First-principles data

Formula, Space group, System, Theory, Result, observed
Sr2AgSb, #225, -, r2SCAN+rVV10, net moment 0.0 μB per atom, -
cubic Dy2O3, -, -, r2SCAN, density 8.33 g/cm³; energy above competing phases -613 meV/atom, density 8.16 g/cm³
Ca7Si16O39, #146, -, r2SCAN, bulk modulus 69 GPa, -
InGa3O4(OH)4, #6, -, r2SCAN, volume 9 Å³ per atom, -
LiMgGa10O16, #20, -, r2SCAN, theoretical band gap 0.0 eV, -
V2B2C, #166, -, r2SCAN, shear modulus 209 GPa; Young's modulus 496 GPa, -
RaLa2ZnTe5, #140, -, HSE06, theoretical band gap 0.9 eV, -
SrAg2SiSe4, #23, -, r2SCAN, density 5.34 g/cm³; energy above competing phases -4 meV/atom; cohesive energy 3.66 eV/atom, -
W7MoSe16, P-6m2, -, r2SCAN+rVV10, volume 21 Å³ per atom, -
TaP, #187, spin-orbit: if heavy, "the Boltzmann equation for a metal (on r2SCAN's electron-phonon coupling, with PBEsol's spin-orbit correction)", "phonon-limited resistivity at 300 K 29.28 μΩ cm; phonon-limited resistivity at 300 K along the best direction in r2SCAN, with any correction for spin-orbit coupling 17.91 μΩ cm; ratio of the highest to the lowest resistivity by direction in r2SCAN, with any correction for spin-orbit coupling 2.40; mean free path of electrons at 300 K in r2SCAN, with any correction for spin-orbit coupling 24.7 nm; Drude lifetime of the electrons at 300 K in r2SCAN, with any correction for spin-orbit coupling 57.1 fs", "TaP (I41md): resistivity 77.98 μΩ cm (single crystal, in the basal plane, 300 K, dc transport in a PPMS)"
Zn2GaAl3, #63, -, r2SCAN, "lowest plasma frequency of any direction 7.77 eV; highest plasma frequency of any direction 9.04 eV; root-mean-square Fermi velocity 12.10 10⁵ m/s; resistivity times mean free path 9.2 10⁻¹⁶ Ω m²; resistivity times mean free path, along the best axis 8.6 10⁻¹⁶ Ω m²; resistivity times mean free path, along the worst axis 9.7 10⁻¹⁶ Ω m²", -
Mo2SiAs (11-20), #187, -, r2SCAN, surface energy 2.2 J/m², -